[PET-OMAD-S+D3(BJ) (machine-learned potential)] B2AsSb (space group P-4m2): volume = 15.2 Å³/atom
[DFT-r2SCAN] titanium (space group P6/mmm, hexagonal): volume = 17.0 Å³/atom; vs measured: Ti (P63/mmc): volume = 17.66 Å³/atom (diffraction)
[DFT-PBEsol] MgO (space group Fm-3m), at 4.5 GPa: volume = 9.1 Å³/atom; vs measured: MgO (Fm-3m) at ambient pressure: volume = 9.33 Å³/atom (298 K, diffraction)
[SevenNet-l3i5 (machine-learned potential)] ω-zirconium: volume = 22.9 Å³/atom; vs measured: Zr (Im-3m): volume = 23.72 Å³/atom (diffraction)
[PET-OMat-S+D3(BJ) (machine-learned potential)] 2H-tin(IV) sulfide (space group P-3m1, trigonal), +1% biaxial strain in the (0001) plane: volume = 22.7 Å³/atom
[Stillinger-Weber (force field)] ordered Hg0.5Zn0.5Te (space group P3m1, trigonal): volume = 30.9 Å³/atom
[DFT (LDA)] rhombohedral bismuth, at 1 GPa: volume = 33.1 Å³/atom; vs measured: Bi (R-3m) at ambient pressure: volume = 35.07 Å³/atom (78 K, diffraction)
[DFT (LDA)] rock salt scandium antimonide, at 4.5 GPa: volume = 22.4 Å³/atom; vs measured: ScSb (Fm-3m) at ambient pressure: volume = 24.87 Å³/atom (diffraction)
[PET-OMAD-S (machine-learned potential)] In2NAs (space group P-4m2, tetragonal): volume = 21.2 Å³/atom
[PET-OMat-S (machine-learned potential)] wurtzite boron nitride, +1% biaxial strain in the (10-10) plane: volume = 6.1 Å³/atom; vs measured: unstrained BN (F-43m): volume = 5.91 Å³/atom (diffraction)
[PET-OMAD-S (machine-learned potential)] TaMo2 (space group I4/mmm, tetragonal): volume = 16.0 Å³/atom
[PET-OMat-S+D3(BJ) (machine-learned potential)] Al2PSb (space group P-4m2), +2.4% uniaxial strain along [110]: volume = 24.5 Å³/atom